Computed values

When GaAsP2O8 in C2, monoclinic is calculated with r²SCAN, the calculated least direct gap is 5.12 eV.
When BaTi2O5 in Pnma is calculated with r2SCAN+rVV10, the volume is 14 Å³ per atom. When BaTi2O5 (C2) is measured, the volume is 12.70 Å³/atom (293 K, diffraction).
When Re3VZr2 in R-3m, rhombohedral (wavelength: 633, thickness: 10) is calculated with r2SCAN, for the best-conducting or the mean polarisation, the energy of the lowest plasmon for the best-conducting or the mean polarisation is 10.42 eV.
When AgLa2SeBr5 in Pm, monoclinic is calculated with DD-r2SCANH with spin-orbit coupling, the excess of the least direct gap over the band gap by DD-r2SCANH is 0.00 eV.
When Tl3In5Se8 in P422 is calculated with r2SCAN+rVV10, the formation energy is -0.6 eV per atom.
When Na3KH4 in Pm-3m, cubic is calculated with HSE06+D3, the net magnetic moment is 0.0 μB per atom.
When KCa2ScO4 in Cmmm is calculated with HSE06, the calculated band gap is 5.1 eV.
When ZnMgO2 in F-43m, cubic is calculated with HSE06, the calculated least direct gap is 3.50 eV. When ZnMgO2 (alloy, P63mc) is measured, the band gap is 4.5 eV (film).
When MgTl2SiSe4 in I-42m, tetragonal is calculated with r2SCAN+rVV10, the volume is 26 Å³ per atom.
We ran r²SCAN on GaYH2 in Cmcm, orthorhombic and found that its density is 5.55 g/cm³, its energy above competing phases is 103 meV/atom, its cohesive energy is 3.48 eV/atom and its states at Fermi level is 0.10 per eV per atom.
We ran Boltzmann equation in PET-OMat (on a structure that the potential relaxed and DFT didn't) on PbNiCe in F-43m, cubic (temperature: 300) and found that its free path beyond which half of the heat is carried at 300 K by the Boltzmann equation in a learned potential is 23.8 nm.
When chalcopyrite zinc silicon arsenide is calculated with a calculation of effective masses (r2SCAN on HSE06's structure, without spin-orbit coupling), the mean hole mass in r2SCAN is 0.35 mₑ, the density-of-states mass of the electrons is 0.56 mₑ, the electron mass in the lightest direction is 0.30 mₑ, the electron mass in the heaviest direction is 0.66 mₑ, the electrons' distance to the next band at their edge is 0.16 eV and the density-of-states mass of the holes is 0.39 mₑ.
We ran r²SCAN on B4N4Te3 in P2, monoclinic and found that its calculated Kane energy of the transition across the least direct gap is 1.49 eV and its calculated height of the onset of absorption above the band gap is 0.21 eV.
We ran linear response in PBEsol on AgPdH2 in R-3m, rhombohedral and found that its electron-phonon coupling λ is 0.45.
We ran r²SCAN on SnZnK7Rb in R3m, rhombohedral and found that its formation energy is -0.1 eV per atom.
When Hg3As4O12 in P-31m, trigonal is calculated with r2SCAN+rVV10, the hole mass in the heaviest direction is 1.97 mₑ, the holes' distance to the next band at their edge is 0.45 eV, the electrons' least distance to the next band, among the states near their edge is 2.01 eV, the holes' least distance to the next band, among the states near their edge is 0.35 eV, the distance from the electrons' edge to the other spin's is 0.00 eV and the distance from the holes' edge to the other spin's is 0.00 eV.